Compound, Symmetry, System, Functional, Remark, Highest zone-center phonon frequency [cm⁻¹], expt.
LaLuCu2O4, P-3m1, -, GAM, without LO-TO splitting, 658, -
Ti6PtIn, Pm-3, -, HSE, without LO-TO splitting, 336, -
SrTlO6Cl, P312, -, MACE-MPA-0 (machine-learned potential), without LO-TO splitting, 626, -
Cu2TlBSe4, Ama2, -, PET-OMat-S (machine-learned potential), without LO-TO splitting, 538, -
TiTaMo5, Fmm2, -, MACE-MPA-0 (machine-learned potential), without LO-TO splitting, 230, -
CClN, P4/nmm, -, PET-MAD-S 1.6+D3(BJ) (machine-learned potential), without LO-TO splitting, 2209, "CClN (Pmmn): highest zone-centre phonon 2210 cm⁻¹ (polycrystal, 78 K, Raman)"
CaNa2I4, C2/m, -, GGA-PBEsol, without LO-TO splitting, 196, -
MnCr2SiSe6, R3, -, MACE-MPA-0 (machine-learned potential), without LO-TO splitting, 248, -
Zr2NiGa, P4/mmm, -, MACE-MPA-0 (machine-learned potential), without LO-TO splitting, 161, -
Nb5Au, C2/m, -, GGA-PBEsol, without LO-TO splitting, 233, -
Ti2Cu7, Fmmm, -, EAM (force field), without LO-TO splitting, 368, -
Cu2Bi, P63/mmc, -, PET-OMAD-S (machine-learned potential), without LO-TO splitting, 163, -
ZrNAt, Pmmn, -, rev-vdW-DF2, without LO-TO splitting, 611, -
HfCu5Au4, C2/m, -, SevenNet-0 (machine-learned potential), without LO-TO splitting, 188, -
NbV4Ni, F-43m, -, PET-OMat-S (machine-learned potential), without LO-TO splitting, 381, -
C4H12F4O2Se2Sn2, P-1, at 1.5 GPa, r²SCAN+D3(BJ), without LO-TO splitting, 3193, -
TaMn2AlB4, Pmmm, -, GGA-PBEsol, without LO-TO splitting, 902, -
Ruddlesden-Popper Sr2TiO4, I4/mmm, "+1.5% biaxial strain in the (001) plane, other dimensions held", GGA-PBEsol, without LO-TO splitting, 554, "unstrained Sr2TiO4 (I4/mmm): highest zone-centre phonon 578 cm⁻¹ (powder, Raman)"
PbBrCl, Cmmm, in the CaBrCl lattice, GGA-PBEsol, without LO-TO splitting, 290, -
MnNbGaC, P-6m2, -, GGA-PBEsol, without LO-TO splitting, 679, -
TiNi6Ge, P4/mmm, -, GGA-PBEsol, without LO-TO splitting, 293, -
YCo2Sb2, I4/mmm, -, PET-OMat-S (machine-learned potential), without LO-TO splitting, 253, -
NiAg, Pmma, -, r²SCAN, doubtful; without LO-TO splitting, 216, -
Cd4Sn3Se2Te5, R3m, -, PET-OMat-S (machine-learned potential), without LO-TO splitting, 139, -